Simulation summary

According to GGA-PBEsol, B2 TiOs (Pm-3m) (remark: doubtful) has a mean Fermi speed of 6.883 10⁵ m/s.

According to GGA-PBE, L12 Pd$_3$Ti has a mean Fermi speed of 2.590 10⁵ m/s.

According to WC, Cu$_3$Pt (Pm$\bar{3}$m, No. 221) (remark: doubtful) has a mean Fermi speed of 5.462 10⁵ m/s.

At the GGA-PBE level, ZnCoRuGe (F$\bar{4}$3m, No. 216) shows a mean Fermi speed of 5.418 10⁵ m/s.

According to GGA-PBE, full-Heusler Co$_2$FeGe has a mean Fermi speed of 2.626 10⁵ m/s and a maximum spin magnetic moment on a single atom of 2.860 μ_B.

According to PBE+D3, 3C-silver has a mean Fermi speed of 14.39 10⁵ m/s.

According to PBE+D3(BJ), bcc gold has a mean Fermi speed of 14.13 10⁵ m/s.

According to GGA-PBEsol, CrTiSb$_2$ (P$\bar{3}$m1, No. 164) has a mean Fermi speed of 2.319 10⁵ m/s, an arithmetic mean of the Voigt and Reuss shear moduli of 52.06 GPa, a modulus of elasticity (Hill average) of 132.8 GPa, a C$_{11}$ of 141.8 GPa, a C$_{12}$ of 75.04 GPa and a C$_{13}$ of 78.96 GPa.

At the GGA-PBE level, AgTi (P4/nmm, No. 129) (remark: doubtful) shows a mean Fermi speed of 3.876 10⁵ m/s.

According to GGA-PBEsol, ordered Ga$_{0.5}$Al$_{0.5}$ (Aem2, No. 39) (remark: doubtful) has a mean Fermi speed of 6.930 10⁵ m/s.

According to GGA-PBEsol, B2 cobalt aluminide (Pm$\bar{3}$m, No. 221) (remark: doubtful) has a mean Fermi speed of 3.057 10⁵ m/s.

At the GGA-PBEsol level, Ag$_3$Ni (Pm$\bar{3}$m, No. 221) shows a mean Fermi speed of 4.754 10⁵ m/s.

At the GGA-PBEsol level, CaLi$_2$Si (P4/mmm, No. 123) shows a mean Fermi speed of 3.688 10⁵ m/s.

According to GGA-PBEsol, NaTh3 (Pm-3m) (remark: doubtful) has a mean Fermi speed of 3.415 10⁵ m/s.

At the r²SCAN level, In$_2$NAs (R3m, No. 160) (remark: doubtful) shows a mean Fermi speed of 4.025 10⁵ m/s.

According to GGA-PBE, TaVP2 (Imm2) has a mean Fermi speed of 2.573 10⁵ m/s.

At the PBEsol+D3(BJ) level, rock salt cadmium selenide shows a mean Fermi speed of 4.236 10⁵ m/s.

At the DFT-LDA level, B2 FeCo (remark: doubtful) shows a mean Fermi speed of 3.112 10⁵ m/s.

According to WC, L12-ordered CuAu$_3$ has a mean Fermi speed of 8.228 10⁵ m/s.

At the GGA-PBE level, LiCoO₂ (lithium cobalt oxide) (P4/mmm, no. 123) shows a mean Fermi speed of 3.297 10⁵ m/s, a spin polarization near the Fermi level of -46.29 % and a maximum spin magnetic moment on a single atom of 1.931 μ_B.

According to GGA-PBEsol, barium monosilicide (BaSi) (Cmcm, No. 63) (remark: doubtful) has a mean Fermi speed of 2.675 10⁵ m/s.

Experimentally, FeCo2Si (Fm-3m) has an ordered moment of 2.6 μB (L2_1 full Heusler, for Fe, 300 K, XMCD at L2). At the GGA-PBE level, L21 FeCo$_2$Si shows a mean Fermi speed of 2.783 10⁵ m/s and a maximum spin magnetic moment on a single atom of 2.712 μ_B.

At the GGA-PBE level, PdTe2 (P-3m1) (remark: doubtful) shows a mean Fermi speed of 6.026 10⁵ m/s.

In the lab, SnCo2Ti (Fm-3m) shows an ordered moment of 1.03 μB (for Co, Moment per Co). At the GGA-PBE level, full-Heusler SnCo$_2$Ti shows a mean Fermi speed of 2.979 10⁵ m/s and a maximum spin magnetic moment on a single atom of 0.987 μ_B.

According to WC, Janus PtSSe (P3m1, No. 156) has a mean Fermi speed of 4.097 10⁵ m/s.

According to GGA-PBE, SnEuN$_2$ (P3m1, No. 156) has a mean Fermi speed of 0.867 10⁵ m/s and a maximum spin magnetic moment on a single atom of 6.336 μ_B.

At the DFT-LDA level, Cu$_3$Ni (Pmmm, No. 47) shows a mean Fermi speed of 5.129 10⁵ m/s.

According to GGA-PBE, V2ZnAl (P4/mmm) (remark: doubtful) has a mean Fermi speed of 2.797 10⁵ m/s.

At the GGA-PBE level, hafnium nitride (HfN) (P6$_3$/mmc, No. 194) (remark: doubtful) shows a mean Fermi speed of 4.945 10⁵ m/s.

At the rev-vdW-DF2+U level, CuSnO$_2$ (P4mm, No. 99) shows a mean Fermi speed of 3.296 10⁵ m/s.

According to RPBE, ScTaRuFe (P4mm) (remark: doubtful) has a mean Fermi speed of 3.341 10⁵ m/s.

According to PBE+D3(BJ), Ga2NAs (R3m) (remark: doubtful) has a mean Fermi speed of 4.531 10⁵ m/s.